Simulation summary

* ordered Sc0.5Al0.5N (Pmc2_1, no. 26): RS-DDH calculated direct gap Eg,dir 3.381 eV
* beryllium sulfide (BeS) (P4_2/mnm, no. 136): GW (G0W0 from r²SCAN) calculated direct gap Eg,dir 5.646 eV
* Ga3BP4 (R3m, no. 160): SCAN0 calculated direct gap Eg,dir 2.479 eV
* HfZr2TiO8 (Pm), +1% biaxial strain in the (001) plane: DFT-LDA calculated direct gap Eg,dir 3.347 eV
* In3Ga5N8 (P3m1): N12-SX calculated direct gap Eg,dir 1.616 eV
* K6O2S (P-31m), at 3 GPa: SCAN calculated direct gap Eg,dir 1.393 eV
* Al5As4Sb (I-4m2), +1% uniaxial strain along [001]: MS1 calculated direct gap Eg,dir 1.645 eV
* lanthanum fluorosulfide (LaSF) (R-3m, no. 166): HSE06 hybrid DFT calculated direct gap Eg,dir 4.076 eV; vs experiment: LaSF (P4/nmm): band gap = 2.8 eV (optical absorption edge)
* Al2GaInN4 (R3m, no. 160): HSE12s calculated direct gap Eg,dir 2.337 eV
* MgCdTe2 (Pmc21): r2SCAN meta-GGA calculated direct gap Eg,dir 2.063 eV
* BiPO4 (Cmcm), at 4 GPa: r2SCAN meta-GGA calculated direct gap Eg,dir 4.768 eV
* CuLaO2 (Pmma, no. 51): HSE06 hybrid DFT calculated direct gap Eg,dir 2.114 eV, direction-averaged hole mass mh (harmonic mean) 0.991 m_0
* calcium trisulfide (CaS3) (Aea2, no. 41), -1.5% biaxial strain in the (001) plane: HSE06 hybrid DFT calculated direct gap Eg,dir 1.940 eV
* LiO (C2/m), -3.6% uniaxial strain along [010], other dimensions held: SCAN calculated direct gap Eg,dir 3.326 eV; vs experiment: unstrained LiO (P63/mmc): optical gap = 3.0 eV (powder, 295 K, UV/Vis diffuse reflectance)
* MgSrSSe (R3m, no. 160): HSE06 hybrid DFT calculated direct gap Eg,dir 3.654 eV
* CaLa2TiO6 (R3): HSE06 hybrid DFT calculated direct gap Eg,dir 5.272 eV